Calculated properties

We ran HSE06 on Ta5Rh [Cmmm] (ε_[100] = +3%, uniaxial) and found that its volume is 17.3 Å³/atom.

When W2Co3NiSi6 [R3m] is calculated with r2SCAN, the volume is 13.4 Å³/atom.

When Sn2Ge2Pb3 [R3m] is calculated with r2SCAN, the volume is 34.3 Å³/atom.

We ran PET-MAD-S 1.6 (machine-learned potential) on BaCaSnAs2 [Cmc2_1] and found that its volume is 30.5 Å³/atom.

Experiment gives TiCr2 (P63/mmc) a volume of 14.05 Å³/atom (diffraction). When TiCr2 [Fd-3m] is calculated with PBEsol, the volume is 13.0 Å³/atom.

When La3NiN3 [P4/mmm] is calculated with MACE-MPA-0 (machine-learned potential), the volume is 17.5 Å³/atom.

When PtPd3Ge4 [Pm] is calculated with SevenNet-l3i5 (machine-learned potential), the volume is 16.8 Å³/atom.

When Mn2Ir2Co2GaSi [P-4m2] is calculated with HISS, the volume is 13.0 Å³/atom.